First-principles data

ordered Hf$_{0.5}$Ti$_{0.5}$S$_{2}$ in I$\bar{4}$m2 by r²SCAN => unit cell dimension a 4.937 Å, cell length c 10.75 Å, density 4.492 g/cm^3, avg. NN distance r$_{NN}$ 2.437 Å, minimum distance from S to its nearest neighbors 2.395 Å, maximum first-shell bond length around sulfur 2.502 Å
zinc-blende GaN in F-43m by GGA-PBE => static k value 11.2; vs lab value: static permittivity = 9.3 (zincblende)
NaAgO (sodium silver oxide) in F$\bar{4}$3m by SevenNet-l3i5 (machine-learned potential) => enthalpy of formation -0.53 eV/atom
tin monoxide (SnO) in Fm$\bar{3}$m by GGA-PBE => Γ-point frequency of the computational cell's topmost phonon branch 301.8 cm-1
HfTi3C2N2 in Pmm2 by GGA-PBEsol => maximum first-shell bond length around carbon 2.206 Å
α-Zr in P63/mmc by RPBE => atomic volume 24.0 Å3/atom; vs lab value: volume = 23.28 Å³/atom (diffraction)
ScB7P8 in P-6m2 by GFN1-xTB (tight binding) => atomic volume 15.5 Å3/atom
CuAu-ordered Ga2PAs in P-4m2, -0.5% uniaxial strain along [001] by GGA-PBEsol => lowest optical-branch frequency at the BZ center (negative for an imaginary mode) 85.38 cm-1
Mo6Co7 in R-3m, +0.8% biaxial strain in the (0001) plane by GGA-PBEsol => atomic volume 12.4 Å3/atom; vs lab value: unstrained Mo6Co7 (R-3m): volume = 12.90 Å³/atom (diffraction)
GeTeO$_{4}$ in Cmmm by LDA => effective mass of electrons 0.84 m_e
ordered AlP$_{0.25}$As$_{0.5}$Sb$_{0.25}$ in P3m1 by GGA-PBE => effective mass of electrons 0.17 m_e
ordered Sc$_{0.25}$Ga$_{0.25}$Al$_{0.5}$N in P3m1 by PET-OMat-S (machine-learned potential) => incompressibility 167 GPa
cesium chloride (CsCl) in P6$_{3}$/mmc by GGA-PBEsol => lowest optical-branch frequency at the BZ center (negative for an imaginary mode) 30.12 cm-1, average electronic part of the relative permittivity 2.161, polarization-averaged long-wavelength refractive index 1.470, birefringence (n$_{e}$ − n$_{o}$) 0.047; vs lab value: CsCl (Pm-3m): electronic permittivity = 2.62 (square of refractive index), refractive index = 1.639 (powder, at 589 nm, grain immersion in white light)
ordered Ga$_{0.5}$Al$_{0.5}$P in P3m1, +1.5% [11$\bar{2}$0] uniaxial strain, lateral dimensions fixed by GGA-PBE => lowest optical-branch frequency at the BZ center (negative for an imaginary mode) 68.94 cm-1, average electronic part of the relative permittivity 9.326, polarization-averaged long-wavelength refractive index 3.054
kieserite-type H$_{2}$FeSO$_{5}$, applied [100]–[010] shear of +1.5% by r²SCAN (remark: not the ground state) => highest spin moment of any atom 3.678 Bohr magnetons, strain energy per atom 0.222 meV/atom, shearing stress (τ) 0.410 GPa
rhombohedral potassium niobate in R3m, -0.5% [11$\bar{2}$0] uniaxial strain by HSE06@PBE => theoretical bandgap 4.16 eV